Calculated properties

TlGeSbBr6 (P312)
functional: HSE06 hybrid DFT
computed Eg (direct): 2.798 eV

Mg3Zn4Se7 (R3m)
functional: HSE06 hybrid DFT
computed Eg (direct): 2.560 eV
harmonic average of the effective mass of holes over crystal directions: 0.460 m_e

Cd2Be3Te5 (I-4m2)
functional: HSE06 hybrid DFT
computed Eg (direct): 2.523 eV
harmonic average of the effective mass of holes over crystal directions: 0.290 m_e

LiAsO2 (P4/nmm)
functional: r2SCAN meta-GGA
computed Eg (direct): 1.338 eV

BaPbTi2O6 (Amm2), under an applied pressure of 20 GPa
functional: AM05
computed Eg (direct): 1.900 eV

InGaAlSb3 (Cm), uniaxial [001] strain of +3%
functional: HSE06 hybrid DFT
computed Eg (direct): 0.868 eV
strain energy: 4.972 meV/atom
σ (uniaxial, tension positive): 1.761 GPa

Al2SSe2 (I4_1md), under an applied pressure of 1 GPa
functional: r2SCAN meta-GGA
computed Eg (direct): 3.059 eV

SrLuCuS2Se (Cmcm)
functional: r2SCAN meta-GGA
computed Eg (direct): 1.606 eV

C14H14Cl2ZnN2O (P-1)
functional: DD-PBE0
computed Eg (direct): 4.017 eV

KCaPO4 (P2_1/c)
functional: DSH
computed Eg (direct): 8.844 eV

C2Cl4N3P (Cmcm), under an applied pressure of 8 GPa
functional: DD-PBE0
computed Eg (direct): 5.340 eV

ordered Hf0.5Zr0.5S1.25Se0.75 (Pm), shear strain of +3% between the [100] and [010] directions
functional: r²SCANh
computed Eg (direct): 1.352 eV

Pb3SnSeTe2S (Pmm2), (001) plane strained biaxially by -0.8%
functional: GW (G0W0 from HSE06)
remark: doubtful: the cells may differ in a second way, such as a distortion that only some of them made, so their differences needn't come from the stated change
computed Eg (direct): 0.432 eV

LiAgAlInS4 (I-4), shear strain of +2.25% between the [001] and [100] directions
functional: GW (G0W0 from HSE06)
computed Eg (direct): 3.634 eV

RbIF6 (R-3m)
functional: revM11
computed Eg (direct): 10.59 eV
median optical excitation energy: 15.27 eV

KNaPH (P3m1), uniaxial [11-20] strain of -1.5%
functional: HSE06 hybrid DFT
computed Eg (direct): 2.155 eV
harmonic average of the effective mass of holes over crystal directions: 0.974 m_e
strain energy: 0.683 meV/atom
σ (uniaxial, tension positive): -0.573 GPa

Ba2CdSeO6 (Fm-3m)
functional: HSE06 hybrid DFT
computed Eg (direct): 1.613 eV
median optical excitation energy: 10.15 eV

CBr4N2S3 (Pna21), at 1 GPa
functional: rVV10
computed Eg (direct): 1.153 eV

La3NbO7 (Cmcm), +0.8% uniaxial strain along [010]
functional: HSE06 hybrid DFT
computed Eg (direct): 4.625 eV
strain energy: 0.344 meV/atom
σ (uniaxial, tension positive): 1.146 GPa

Na2SrBe2F8 (R-3m), shear strain of +3.6% between the [11-20] and [1-100] directions
functional: DD-PBE0
computed Eg (direct): 13.17 eV

BaLuTe2Br (P4/mmm)
functional: DFT (PBEsol)
computed Eg (direct): 1.130 eV

Ag2MgSnSTe3 (Cc), constrained to the Ag2CdSnSTe3 lattice
functional: HSE06 hybrid DFT
computed Eg (direct): 0.823 eV

BiSbO2Se (Cmmm)
functional: evGW0@r²SCAN
computed Eg (direct): 1.536 eV

Mg2Sc2O5 (P6_3/mmc)
functional: DFT (PBEsol)
computed Eg (direct): 3.445 eV

Sc2CuAgO4 (P-6m2)
functional: HSE06 hybrid DFT
computed Eg (direct): 3.638 eV
Voigt–Reuss–Hill shear modulus: 44.73 GPa
Hill Young's modulus EH: 121.2 GPa
single-crystal elastic constant C11: 220.7 GPa
single-crystal elastic constant C12: 68.28 GPa
single-crystal elastic constant C13: 87.09 GPa

ScInGa2S6 (Imm2)
functional: HSE06 hybrid DFT
computed Eg (direct): 1.100 eV
harmonic average of the effective mass of holes over crystal directions: 0.468 m_e

stannite Cu2HgSnS4, (001) plane strained biaxially by -1%
functional: HSE06 hybrid DFT
computed Eg (direct): 0.798 eV
experiment: unstrained Cu2HgSnS4 (I-42m): optical gap 0.9 eV (at an unstated temperature)

brannerite-type ZnV2O6 (C2/m), (010) plane strained biaxially by +1.5%
functional: r²SCAN0
computed Eg (direct): 4.719 eV
experiment: unstrained ZnV2O6 (C2/m): smallest direct gap 2.6 eV (powder, diffuse reflectance)

KLiWO4 (I-4)
functional: HSE06 hybrid DFT
computed Eg (direct): 6.438 eV

Na2Se (Pn-3m)
functional: LDA+SOC
computed Eg (direct): 1.199 eV

ordered Sr0.5Ba0.5O2 (C2), constrained to the SrCaO4 lattice
functional: DFT (PBEsol)
computed Eg (direct): 3.115 eV

NaCd2InS4 (Cm)
functional: r2SCAN meta-GGA
computed Eg (direct): 1.651 eV